Simulation summary

compound	space group	case	theory	calculated E_g [eV]	experiment
Ta2Se	P4/nmm	+0.8% uniaxial strain along [100]	r²SCAN	0.00	unstrained Ta2Se (P4/nmm): band gap 0 eV (a metal, no gap)
Cu2 I4 Zn1	#121	-1% uniaxial strain along [100]	HSE06	3.07	Cu2 I4 Zn1 (I-42m): band gap 3.1 eV (film, optical absorption)
Ag2 Na2 Se4 Ti1	#21	-	HSE06	1.84	-
Si2 Sr1	#194	-	HISS	0.00	Si2 Sr1 (P4132): band gap 0.04 eV (infrared optical conductivity)